DFT results

formula	space group	case	functional	remark	result	expt.
WMoSi4	P4/mmm	-	PBE	-	formation energy per atom -0.41 eV/atom	-
Ru2IrNi	P-6m2	-	LDA	-	formation energy per atom 0.08 eV/atom	-
YGa2	P6/mmm, #191	at 4 GPa	r2SCAN+SOC	-	average volume per atom 19.9 Å^3/atom	YGa2 (P6/mmm) at ambient pressure: volume = 21.05 Å³/atom (diffraction)
cubic silver oxide	-	at 3 GPa	PBEsol	-	average volume per atom 16.8 Å^3/atom	Ag2O (Pn-3m) at ambient pressure: volume = 17.98 Å³/atom (diffraction)
cadmium sulfide	Cmc21, #36	-	PBE+D3	-	effective mass of electrons 0.13 m₀	CdS (phase not stated): electron mass = 0.21 m_e (averaged effective mass)
zinc-blende ZnSe	F-43m	-2% uniaxial strain along [001]	rSCAN	-	effective mass of electrons 0.13 m₀	unstrained ZnSe (cubic, F-43m): electron mass = 0.16 m_e
NbMo	Pm-3m	-	PBEsol+SOC	-	density of states within about 0.2 eV of the Fermi energy 0.567 states/eV per atom	-
molybdenum	Im-3m, #229	-	RPBE	-	density of states within about 0.4 eV of the Fermi energy 0.633 states/eV per atom	-
B2 RuAl	Pm-3m	at 5 GPa	PET-OMAD-S (machine-learned potential)	without LO-TO splitting	highest phonon wavenumber at q = 0 (without LO–TO splitting) 332 cm⁻¹	-
CdO	Fm-3m	-	r²SCAN	-	average volume per atom 13.0 Å^3/atom	volume = 12.95 Å³/atom (diffraction)
ScInN2	R3m	+1.6% biaxial strain in the (0001) plane	PBEsol	-	transverse sound velocity vt of the polycrystalline aggregate 3.018 km s⁻¹; elastic Debye temperature θD 408.2 K	-
w-aluminum nitride	-	-	PBEsol	-	a 3.121 Å; length of lattice vector c 4.996 Å; density ρ 3.231 g/cm^3; mean NN distance 1.896 Å; min. Al–1NN distance 1.896 Å; distance from aluminum to the furthest atom in its first coordination sphere 1.908 Å	a = 3.11, c = 4.975 Å (hcp), density = 3.25 g/cm³ (wurtzite, 300 K)
sodium oxide	Fm-3m, #225	at 5 GPa	PBEsol	-	Hill-averaged Poisson ratio 0.271; speed of sound (longitudinal, polycrystalline) 6.747 km s⁻¹; transverse sound velocity vt of the polycrystalline aggregate 3.784 km s⁻¹; elastic Debye temperature θD 534.1 K	-
fluorite calcium fluoride	-	-1% biaxial strain in the (111) plane	LDA	-	effective mass of electrons 0.55 m₀	-
InBPSb	P3m1, #156	-	LDA	-	theoretical smallest direct gap 0.481 eV	-
Sn2Co	I4/mcm, #140	-	r²SCAN	-	out-of-plane (c-axis) ρλ product 20.08 10⁻¹⁶ Ω m²	-
B2 CoAl	Pm-3m	at 10 GPa	r²SCAN	-	density of states within about 0.2 eV of the Fermi energy 0.325 states/eV per atom; average band velocity magnitude at EF 3.489 10⁵ m/s; free-carrier plasma energy averaged over all directions 3.889 eV; product of resistivity and electron mean free path, averaged over directions 19.36 10⁻¹⁶ Ω m²	-
AlBP2	P-4m2, #115	-	PET-OMat-S+D3(BJ) (machine-learned potential)	-	average volume per atom 15.6 Å^3/atom	-
3C-silicon carbide	F-43m, #216	+0.5% biaxial strain in the (001) plane	GFN1-xTB (tight binding)	-	theoretical smallest direct gap 3.820 eV	unstrained SiC (3C, F-43m): smallest direct gap = 6.0 eV (298 K)
cubic aluminum arsenide	-	+0.75% uniaxial strain along [111]	PBEsol	-	a 5.688 Å; density ρ 3.679 g/cm^3; mean NN distance 2.461 Å; min. Al–1NN distance 2.461 Å; distance from aluminum to the furthest atom in its first coordination sphere 2.469 Å; strain averaged over the two transverse directions -0.157 %	unstrained AlAs (F-43m): density = 3.79 g/cm³ (298 K); unstrained AlAs (zincblende, F-43m): a = 5.661 Å (298 K)
fluorite-type platinum dialuminide	Fm-3m, #225	+1.5% biaxial strain in the (110) plane	MEAM (force field)	-	minimum optical phonon frequency ω_min at the Γ point (imaginary modes negative) 309.7 cm⁻¹	-
CaZn5	P6/mmm, #191	-	PBEsol	-	electrical resistivity at 300 K 11.9 uOhm cm	-
ScAlN2	P3m1	-1.2% biaxial strain in the (0001) plane	PET-OMAD-S (machine-learned potential)	-	average volume per atom 12.1 Å^3/atom	-
RuMo	P-3m1, #164	on the lattice of RuIr	PBEsol	-	mean NN distance 2.603 Å; average nearest-neighbor distance at the 12-coordinate Mo site 2.712 Å	-
HfSiC2	R3m, #160	+2.4% biaxial strain in the (0001) plane	PBEsol	doubtful	effective mass of electrons 0.50 m₀	-
gamma-molybdenum monocarbide	-	-	PET-OMAD-S (machine-learned potential)	-	average volume per atom 10.2 Å^3/atom	-
B2 RhAl	Pm-3m	at 1.5 GPa	rev-vdW-DF2	-	theoretical band gap 0.00 eV	-
β′-CuZn	-	-	r²SCAN	-	density of states within about 0.2 eV of the Fermi energy 0.236 states/eV per atom; average band velocity magnitude at EF 14.06 10⁵ m/s	-
VTiSi4	F222, #22	-	PBE	-	density of states within about 0.2 eV of the Fermi energy 0.338 states/eV per atom	-
Al3Ag	P4/mmm	on the lattice of Ru3Ag	PBEsol	doubtful	density of states within about 0.2 eV of the Fermi energy 0.296 states/eV per atom; average band velocity magnitude at EF 9.562 10⁵ m/s	-
B3P2Sb	I-4m2, #119	-	PBEsol	-	density ρ 4.439 g/cm^3; mean NN distance 2.025 Å; a 3.354 Å; length of lattice vector c 14.38 Å; average nearest-neighbor distance at the 4-coordinate B site 2.065 Å	-
ilmenite-type potassium metaantimonate	-	-	PBEsol	-	incompressibility 72 GPa	-